Formula	Symmetry	Theory	Result	experiment
Fe2AgKTe4	P2	r2SCAN meta-GGA	volume 34.4 A^3/atom	-
Li2ZnGe	F-43m	r2SCAN meta-GGA	magnetization M 0.00 μB per atom	-
MnCaI4	C2/m	r²SCAN+rVV10	site magnetic moment (max.) 4.58 Bohr magnetons; μ0M 0.00 T; energy advantage of parallel spin alignment over the best alternative arrangement -2 meV per magnetic atom	-
LaOF	P4/nmm	r2SCAN meta-GGA	E_form -4.04 eV per atom	LaOF (R-3m): formation enthalpy -1211 kJ/mol (powder, 298 K, oxide melt drop solution calorimetry)